Simulation summary

* CaAl$_{2}$C$_{2}$ [P$\bar{3}$m1, No. 164]: PBE total magnetic moment per atom 0.0 Bohr magnetons per atom
* AcCu$_{3}$Tc$_{4}$O$_{12}$ [Im$\bar{3}$, No. 204]: r2SCAN maximum local magnetic moment 1.48 μB, μ_0M_s 0.00 T, abs((N_↑ − N_↓)/(N_↑ + N_↓)) at E$_{F}$ 0.0 %, energy of the lowest non-ferromagnetic order relative to the ferromagnetic state -41 meV per magnetic atom
* CuCl2 [I-42d]: r2SCAN+rVV10 average volume per atom 23 Å³ per atom; vs experiment: CuCl2 (C2/m): volume 21.92 Å³/atom (diffraction)
* LiCo$_{2}$O$_{3}$ [P$\bar{3}$m1, No. 164]: r2SCAN+U+rVV10 average volume per atom 9 Å³ per atom
* La$_{2}$MnTcO$_{6}$ [R$\bar{3}$, No. 148]: r2SCAN+U maximum local magnetic moment 4.13 μB, μ_0M_s 0.18 T, energy of the lowest non-ferromagnetic order relative to the ferromagnetic state -76 meV per magnetic atom
* NaLiWCl$_{6}$ [Pmmm, No. 47]: r2SCAN+rVV10 calculated minimum direct band gap 0.51 eV
* Ce$_{2}$Ti$_{3}$O$_{9}$ [P4/mmm, No. 123]: r2SCAN+U formation energy from the elements -3.5 eV per atom
* Sr$_{2}$Mn$_{2}$BiAs$_{3}$ [Imm2, No. 44], transition: Néel: r2SCAN fit to orders, mean field molecular-field Néel point (fit to ordered spin states) 1267 K